compound & space group & case & measured & theory & result \\
\hline
triclinic Mg$_2$Cd$_2$HgTe$_2$Se$_3$ & P1 & - & - & r2SCAN & formation energy -0.82 eV/atom \\
delta-GaSe & P63mc & sheet, 2 layers & GaSe (P63mc): band gap 2.3 eV (film, 3 layers, 77 K, scanning tunnelling spectroscopy) & PBE0@PBE & calculated band gap 2.87 eV \\
cubic Cs$_4$I$_3$Br & Im$\bar{3}$m & - & - & PBE & bulk modulus 10 GPa \\
Sr2HfSnO6 & I4/m & (100) surface, 11.4 Å film & - & PBEsol & mean distance to the nearest neighbour 2.114 Å; distance between the film's outermost nuclei 10.68 Å; shortest distance between two atoms 1.922 Å \\